We ran DFT (PBEsol) on Li$_{6}$CS (P-6m2, hexagonal) (-1.5% biaxial strain parallel to (0001)) and found that its density of states within about 0.2 eV of the Fermi level is 0.110 states/eV per atom.

In experiments on unstrained LiBr (Fm-3m), the static permittivity is 13.2 (single crystal, 293 K, at 1 kHz). When B1 lithium bromide (applied [001]–[110] shear of +5.4%) is calculated with DFT (PBEsol), the static dielectric constant is 13.

We ran DFT (PBEsol) on ordered Zr$_{0.5}$Hf$_{0.5}$O$_{2}$ (I-4m2, tetragonal) (-1.5% biaxial strain parallel to (001)) and found that its strain normal to the (001) plane is 2.004 %.

In the lab, unstrained CoVSi (Pnma) shows a volume of 12.23 Å³/atom (293 K, diffraction). When CoVSi (Pnma, orthorhombic) (-1% biaxial strain parallel to (001)) is calculated with DFT (PBE), the volume is 12 Å³/atom.

We ran B3LYP on Al$_{2}$GaScN$_{4}$ (P3m1, trigonal) and found that its calculated smallest direct gap is 4.489 eV.

We ran DFT (PBE) on TaZrCN (P3m1, trigonal) (-1% biaxial strain parallel to (0001)) and found that its density of states within about 0.2 eV of the Fermi level is 0.229 states/eV per atom, its mean Fermi velocity is 5.338 10⁵ m/s, its energy relative to the unstrained cell is 4.728 meV/atom and its mean in-plane stress, positive in tension is -6.245 GPa.

When ordered Sc$_{0.5}$In$_{0.5}$N (P4/mmm, tetragonal) (uniaxial [110] strain of +1%) is calculated with LAK, the energy relative to the unstrained cell is 0.651 meV/atom and the uniaxial stress, positive in tension is 2.235 GPa.

As measured, Co2Si (Pnma) has a volume of 10.89 Å³/atom (diffraction). We ran DFT (PBEsol) on α-dicobalt silicide and found that its volume is 10 Å³/atom.

We ran GLLB-SC on AlB$_{7}$N$_{8}$ (Cm, monoclinic) (at 2 gigapascals) and found that its mean electron effective mass is 1.69 m_e.

When SnNi$_{2}$Nb$_{8}$Si (P422, tetragonal) is calculated with PET-OMat-S (machine-learned potential), the formation energy is -0.2 eV/atom.

We ran DFT (PBEsol) on cubic double perovskite Sr2CdWO6 (Fm-3m) (remark: doubtful) and found that its hole mass (harmonic mean over directions) is 0.613 m_e.

When a freestanding sheet of BiSbTe$_{3}$ is calculated with DFT (PBE), the electron affinity is 4.5 eV.

We ran DFT (PBE) on Ga$_{2}$YLaO$_{6}$ (P4/mmm, tetragonal) (at 6 gigapascals) and found that its volume is 11 Å³/atom.

Experiment gives ZnS (sphalerite, F-43m) at ambient pressure a band gap of 3.6 eV. We ran GW (G0W0 from PBEsol) on cubic zinc(II) sulfide (at 1.5 gigapascals) and found that its calculated band gap is 3.2 eV.

We ran DFT (PBE) on NiCoSi$_{4}$ (I4$_{1}$/amd, tetragonal) (+1.6% [110] uniaxial strain, lateral dimensions fixed) and found that its density of states within about 0.4 eV of the Fermi level is 0.209 states/eV per atom, its energy relative to the unstrained cell is 2.934 meV/atom and its uniaxial stress, positive in tension is 4.487 GPa.

When Sn$_{2}$CaSrO$_{6}$ (P4/mmm, tetragonal) is calculated with MACE-MPA-0 (machine-learned potential) (remark: without LO-TO splitting), the highest zone-center phonon frequency is 773 cm-1.

When ordered In$_{0.25}$Al$_{0.75}$As (P-43m, cubic) is calculated with GW (G0W0 from PBE), the calculated smallest direct gap is 1.870 eV.

We ran PBE+D3(BJ) on MoTaS$_{2}$Se$_{2}$ (P-6m2, hexagonal) (+1.2% biaxial strain parallel to (0001)) and found that its lattice constant a is 3.329 Å, its lattice constant c is 12.27 Å, its density is 7.037 g/cm³, its mean distance to the nearest neighbour is 2.504 Å, its shortest distance from Mo to its first shell of neighbours is 2.535 Å and its longest distance from Mo to its first shell of neighbours is 2.535 Å.

We ran SCAN on NbPbO$_{3}$ (Pm-3m, cubic) and found that its volume is 14 Å³/atom.

We ran DFT (LDA) on ordered NbS$_{1.5}$Te$_{0.5}$ (Imm2, orthorhombic) and found that its formation energy is -1.1 eV/atom.

When WMoS2Se2 (P-6m2) (+3% biaxial strain in the (0001) plane) is calculated with PET-OMAD-S+D3(BJ) (machine-learned potential), the lowest optical phonon at the zone centre (negative if imaginary) is 33.29 cm⁻¹.

When L12 SnPt$_{3}$ (Pm-3m, cubic) (-1.5% biaxial strain parallel to (110)) is calculated with PET-OMAD-S (machine-learned potential), the lowest optical phonon at the zone centre (negative if imaginary) is 81.88 cm⁻¹.

We ran WC on Ti$_{2}$ZrPb$_{3}$O$_{9}$ (Pmm2, orthorhombic) and found that its calculated band gap is 2.1 eV.

When NaBiZr2O6 (Fm-3m) is calculated with PBE0@PBE, the calculated smallest direct gap is 2.940 eV.

When In$_{3}$P$_{2}$As (Imm2, orthorhombic) is calculated with MACE-MPA-0 (machine-learned potential), the lowest optical phonon at the zone centre (negative if imaginary) is 64.21 cm⁻¹.

When a freestanding sheet of Al$_{6}$Se$_{5}$S is calculated with HSEsol, the calculated smallest direct gap is 2.752 eV.

When Cr$_{2}$AgNa$_{3}$O$_{6}$ (P6$_{3}$22, hexagonal) is calculated with PBE+U, the net magnetic moment is 0.3 μB/atom.

Experimentally, Co2Te3O8 (C2/c) has a = 12.69, b = 5.211, c = 11.632 Å (single crystal, single-crystal X-ray diffraction, on the paper's own axes). We ran PBE+U on spiroffite-type Co$_{2}$Te$_{3}$O$_{8}$ and found that its lattice constant a is 12.88 Å, its lattice constant b is 5.283 Å, its lattice constant c is 11.73 Å and its β of the conventional cell is 98.90 °.

When SnHgZnO3 (Cm) (at 8 GPa) is calculated with DFT (PBEsol), the density is 9.364 g/cm³, the mean distance to the nearest neighbour is 2.042 Å and the mean distance from the Sn site to its 4 nearest neighbours is 2.078 Å.

As measured, AgGaO2 (β, cristobalite type) has a band gap of 2.18 eV. When 2H-silver gallate is calculated with PBE+D3(BJ), the calculated band gap is 0.5 eV.

When CrWGe$_{2}$Si$_{2}$ (Amm2, orthorhombic) (+1% biaxial strain parallel to (100)) is calculated with DFT (PBE), the volume is 14 Å³/atom.

When In2GaAlO6 (P-6m2) is calculated with DFT (PBE), the calculated band gap is 1.7 eV.